Computed values

Crystal & Symmetry & measured & Functional & Bulk modulus [GPa] \\
\hline
Ba4TiTa3O12 & P4/mmm & - & r²SCAN & 174 \\
YPdGe & Pmmn & - & r²SCAN & 112 \\
BaBe5P4 & P-1, No. 2 & - & r²SCAN & 82 \\
La3Fe4Sn13 & Pm-3n, No. 223 & - & r²SCAN & 65 \\
RhSeF & P6_3mc, No. 186 & - & r²SCAN & 40 \\
ZrMoBC & Cmcm, No. 63 & - & r²SCAN & 266 \\
YMgCo2 & P2/m, No. 10 & - & r²SCAN & 78 \\
Fe3AlF12 & C2, No. 5 & - & r2SCAN+U & 63 \\
Ru3O8 & P2_1/c, No. 14 & - & r²SCAN & 142 \\
P2S7 & P-1 & - & r2SCAN+rVV10 & 13 \\
ScIrH3 & P4/mbm, No. 127 & - & r²SCAN & 149 \\
Cs2TlGeTe4 & C2, No. 5 & - & r²SCAN & 13 \\
HgSn8 & R-3m, No. 166 & - & r2SCAN+rVV10 & 41 \\
MnWO4 & I4_1md, No. 109 & MnWO4 (P2/c): bulk modulus = 131 GPa (single crystal, high-pressure single-crystal diffraction of Macavei and Schulz) & r2SCAN+U & 121 \\
Zn3Te2Se & Cc, No. 9 & - & r2SCAN+rVV10 & 57 \\
KFe4Sb12 skutterudite & - & bulk modulus = 77 GPa (filled skutterudite, 300 K, high-pressure synchrotron powder XRD) & r²SCAN & 67 \\
Mn3Al2B & P4_132, No. 213 & - & r²SCAN & 86 \\
Ge2Te & Cmcm & - & r2SCAN+rVV10 & 36 \\
Hf2Mn4Zn3C3 & Cmcm & - & r²SCAN & 117 \\
Fe3O4 & C2/m & Fe3O4 (magnetite, inverse spinel, Fd-3m): bulk modulus = 185.7 GPa (single crystal, adiabatic, VRH average from single-crystal constants, GHz ultrasonic interferometry) & r2SCAN+U & 172 \\
MgMo2O7 & Pa-3, No. 205 & - & r²SCAN & 30 \\
Mn23B6 & Fm-3m & - & r²SCAN & 104 \\
Lu(BH4)3 & Fm-3c, No. 226 & - & r²SCAN & 34 \\
ThCr2Si2-type BaCo2As2 & - & - & r²SCAN & 71 \\
LiNiRhO4 & Imma & - & r2SCAN+U & 114 \\
Mo2AlC MAX phase & P6_3/mmc, No. 194 & - & r²SCAN & 209 \\
LBO (LiB3O5) & - & - & r²SCAN & 88 \\
MnGaSi & P4/nmm & - & r²SCAN & 181 \\
Np2Pt2Bi & P4/mbm, No. 127 & - & r²SCAN & 99 \\
Cu3GaTe4 & I-42m & - & r2SCAN+rVV10 & 62 \\
YTiF6 & P-1, No. 2 & - & r2SCAN+U & 7 \\
CdZnGe2As2P2 & C2, No. 5 & - & r2SCAN+rVV10 & 74 \\